Within GGA-PBE, Sn2PbSrO6 in No. 123 (in the unit cell of SrPbRu2O6) is found to have a nearest-neighbor distance averaged over all atoms of 2.151 Å and a mean Sn-site bond distance (CN = 6) of 1.990 Å.
Within GGA-PBEsol, TiSiO4 in I41md (+1.5% biaxial strain in the (100) plane) is found to have an electron effective mass m* of 1.98 m_0.
Pb2InNbO6 in P4/mmm was studied in AM05, where its calculated band gap equals 0.94 eV.
Within GGA-PBE, CoMn in R-3m (+3.6% shear strain between [11-20] and [0001]) (remark: doubtful: the cells may be in different spin or electronic states, so their differences needn't come from the stated change) is found to have a density of electronic states g(E) within roughly 0.2 eV on either side of the Fermi level of 1.631 states/eV per atom, an average v_F of 3.240 10⁵ m/s, a DOS spin polarization near E_F of -2.69 % and a largest atomic spin magnetic moment of 0.127 μB.
ordered Ta0.5Nb0.5Al3 in No. 123 was studied in GGA-PBEsol, where its volume equals 15.6 Å³/atom.
MnBa2As2O8 in No. 12 was studied in PBE+U, where its largest atomic spin magnetic moment equals 4.610 μB.
SnZnO2 in No. 129 was studied in vdW-DF-cx, where its volume equals 14.4 Å³/atom.
Within GGA-PBEsol, thortveitite-type In2Si2O7 (pressurized to 6 GPa) is found to have a unit-cell edge length a of 6.574 Å, a lattice constant b of 8.512 Å, a lattice parameter c of 4.678 Å, a density of 5.162 g/cm3, a nearest-neighbor distance averaged over all atoms of 1.711 Å and a mean Si-site bond distance (CN = 4) of 1.626 Å. In experiments on In2Si2O7 (C2/m), a = 6.626, b = 8.604, c = 4.707 Å (single crystal, 300 K, single-crystal X-ray diffraction, on the paper's own axes). In experiments on In2Si2O7 (C2/m) at ambient pressure, the density is 5112 kg/m³.
Within GGA-PBE, NiCo7Fe8 in No. 123 (biaxially strained by +2% in the (001) plane) is found to have a density of electronic states g(E) within roughly 0.4 eV on either side of the Fermi level of 0.815 states/eV per atom, a DOS spin polarization near E_F of -62.72 %, a largest atomic spin magnetic moment of 2.790 μB, a strain-induced change in total energy of 5.812 meV atom⁻¹ and an average in-plane stress (σ_xx + σ_yy)/2 (tensile > 0) of 4.045 GPa.
Within GGA-PBE, NbTaO5 in No. 11 is found to have a unit-cell edge length a of 3.957 Å, a lattice constant b of 3.854 Å, a lattice parameter c of 13.06 Å, a density of 5.902 g/cm3, a nearest-neighbor distance averaged over all atoms of 1.883 Å and a β (conventional cell) of 90.04 degrees.
Within SevenNet-0+D3(BJ) (machine-learned potential), scheelite HfGeO4 is found to have a frequency of the lowest Γ-point optical mode (negative values denote imaginary frequencies) of 124.3 cm^-1.
Within PBE+D3(BJ), ordered W0.5Mo0.5Te2 in No. 11 (biaxially strained by -1.6% in the (001) plane) is found to have a volume of 24.4 Å³/atom.
MnNbB2 in No. 38 (↑↓↑↓ spin stacking of (001) planes) was studied in GGA-PBE, where its volume equals 10.1 Å³/atom.
Within r²SCAN, NiPdSi2 in No. 99 (pressurized to 4.5 GPa) is found to have a density of electronic states g(E) within roughly 0.2 eV on either side of the Fermi level of 0.257 states/eV per atom and an average v_F of 6.693 10⁵ m/s.
Within r²SCAN, YScTaNbO8 in P2 is found to have a unit-cell edge length a of 4.985 Å, a lattice constant b of 5.658 Å, a lattice parameter c of 5.183 Å, a density of 6.094 g/cm3, a nearest-neighbor distance averaged over all atoms of 1.960 Å and a β (conventional cell) of 93.28 degrees.
Ge5C in No. 189 was studied in MACE-MPA-0 (machine-learned potential), where its ΔE_f equals 0.28 eV/atom.
Within MACE-MPA-0 (machine-learned potential), SrAl2ZrO6 in P4/mmm (at 6 GPa) is found to have a volume of 10.0 Å³/atom.
ScTiO3 in No. 156 (pressurized to 5 GPa) was studied in GGA-PBE, where its unit-cell edge length a equals 3.322 Å, its lattice parameter c equals 5.469 Å, its density equals 4.474 g/cm3, its nearest-neighbor distance averaged over all atoms equals 2.066 Å and its mean Sc-site bond distance (CN = 7) equals 2.198 Å.
HfSi3C2Ge2 in No. 156 (pressurized to 12 GPa) was studied in SCAN, where its calculated band gap equals 0.00 eV.
Within mBJ, GaInSc2O6 in No. 8 (remark: doubtful) is found to have an electron effective mass m* of 1.80 m_0.
LaMnGa2 in P4/mmm (+1.2% biaxial strain in the (001) plane) was studied in GGA-PBE, where its density of electronic states g(E) within roughly 0.2 eV on either side of the Fermi level equals 0.692 states/eV per atom, its DOS spin polarization near E_F equals -28.09 % and its largest atomic spin magnetic moment equals 3.683 μB.
Within GGA-PBE, CdZnSeTe in Pmm2 (-0.8% biaxial strain in the (100) plane) is found to have a calculated band gap of 0.55 eV.
A two-dimensional crystal of SbNbC2 (uniaxial strain of -1.2% in the sheet plane, transverse to the shortest primitive vector) was studied in GGA-PBE (remark: doubtful), where its E_vac − E_CBM equals 5.18 eV.
Within GGA-PBEsol, ordered ZnSe0.5Te0.5 in No. 156 (biaxially strained by -0.5% in the (11-20) plane) is found to have a volume of 24.9 Å³/atom.